Simulation summary

chalcopyrite ZGP (I-42d, No. 122), +2.25% [100]/[001] shear strain by LDA => calculated band gap 0.9 eV; vs experiment: unstrained ZnGeP2 (chalcopyrite, I-42d): band gap 2.2 eV (0 K, direct)
In6NP2As3 (P3m1), +2% biaxial strain in the (0001) plane, other dimensions held by LC-ωPBE => calculated smallest direct gap 3.857 eV, energy relative to the unstrained cell 11.73 meV/atom, mean in-plane stress, positive in tension 3.769 GPa
Mg3PtGa3Ge2 (P-62m, No. 189) by PBEsol => energy of formation -0.4 eV/atom
RbNa2CuO2 (Pnnm, No. 58) by r²SCAN => energy of formation -1.2 eV/atom
Rb2HfCl2I4 (C2/m, No. 12) by r²SCAN => mean electronic relative permittivity 3.519, long-wavelength refractive index (mean over directions) 1.876
zinc metavanadate (Amm2, No. 38), 8 GPa by MACE-MPA-0 (machine-learned potential) => volume 14 Å³/atom; vs experiment: ZnV2O6 (C2) at ambient pressure: volume 11.07 Å³/atom (diffraction)
ZrPb2S5Se (P3m1, No. 156) by PET-OMat-S+D3(BJ) (machine-learned potential) (remark: without LO-TO splitting) => top optical phonon 305 cm-1
Ba3CaFe2S9 (P3m1) by rMS-RPBEl (remark: not the ground state; doubtful: it includes the strain energy of another functional's geometry) => energy of formation -0.9 eV/atom
Hf3Zn2In (P4/mmm), +1% uniaxial strain along [001] by r²SCAN => mean transverse strain -0.366 %
Rb2Sc2F4BrCl3 (I4mm, No. 107) by r²SCAN => volume 24 Å³/atom
SnSiC (P-3m1, No. 164), in the unit cell of GeSiC by HSE12s => lowest optical phonon at the zone centre (negative if imaginary) 31.53 cm⁻¹
TaRu2Sb (P4/mmm, No. 123) by PET-MAD-S 1.6 (machine-learned potential) => elastic constant C44 32.38 GPa, Poisson's ratio (Hill average) 0.373, longitudinal speed of sound in a polycrystal 4.644 km/s, transverse speed of sound in a polycrystal 2.092 km/s, elastic Debye temperature 278.4 K
Ta2Ti2VN5 (P-6m2, No. 187) by PBEsol => phonon-limited resistivity at 300 K 49 μΩ cm
CsNaMg2As2 (P4mm, No. 99) by r²SCAN+D4 => mean electron mass 0.18 m_e
NiIr7 (Fm-3m) by r²SCAN => density 20.97 g/cm³, mean distance to the nearest neighbour 2.699 Å, lattice constant a 7.633 Å, mean distance from the Ni site to its 12 nearest neighbours 2.699 Å
AlVO4 (Cmcm) by PBEsol+U => mean electron mass 2.12 m_e
YAlF6 (Fm-3m, No. 225), ε_biax = -1.5% in the (001) plane by HISS => volume 15 Å³/atom
Sr4Zn2SbAsBi2 (Cm, No. 8) by optB88-vdW (remark: doubtful: it includes the strain energy of another functional's geometry) => energy of formation -0.8 eV/atom
HgZn4S5 (I-4m2, No. 119) by HSE06 => bulk modulus 72 GPa
Au2HgSnTe4 (I-42m, No. 121) by PET-MAD-S 1.6 (machine-learned potential) (remark: without LO-TO splitting) => top optical phonon 169 cm-1
HgGeCl6 (R-3, No. 148) by PET-MAD-S 1.6+D3(BJ) (machine-learned potential) => volume 23 Å³/atom
La2Cu2GeSi (P4mm, No. 99) by PET-MAD-S 1.6 (machine-learned potential) => elastic constant C44 32.10 GPa, Poisson's ratio (Hill average) 0.247, longitudinal speed of sound in a polycrystal 3.964 km/s, transverse speed of sound in a polycrystal 2.297 km/s, elastic Debye temperature 272.9 K
LaRh2AsP (I4mm) by r²SCAN => density 8.119 g/cm³, mean distance to the nearest neighbour 2.531 Å, lattice constant a 3.976 Å, lattice constant c 11.66 Å, mean distance from the Rh site to its 4 nearest neighbours 2.417 Å
Ca2MgO3 (P-3m1, No. 164) by PBEsol+D3(BJ) => bulk modulus 132 GPa
TeSe2 (C2/m, No. 12), uniaxial [001] strain of +2% by optPBE-vdW (remark: doubtful: the gap is so narrow that the bands may be crossed or inverted) => calculated smallest direct gap 0.358 eV
W3Te5S (Cm, No. 8) by rVV10 => energy of formation -0.1 eV/atom
Cs2Na2MgZnO4 (C2, No. 5) by HSE06 (remark: doubtful: it includes the strain energy of another functional's geometry) => energy of mixing from CsNaZnO2 and CsNaMgO2 in the C2/c structure -2.739 meV/atom
orthorhombic copper germanium selenide by PET-OMAD-S (machine-learned potential) => volume 21 Å³/atom; vs experiment: Cu2GeSe3 (Cc): volume 21.48 Å³/atom (293 K, diffraction)
KHg2InSe4 (I222) by r²SCAN (remark: without LO-TO splitting) => top optical phonon 240 cm-1
Mg2SeTe (I-42d), +2.4% biaxial strain in the (001) plane by r²SCAN => calculated smallest direct gap 2.865 eV
Zr2MoC2N (P-3m1, No. 164) by r²SCAN => volume 12 Å³/atom
NiHgF6 (R-3, No. 148) by LDA+U => volume 11 Å³/atom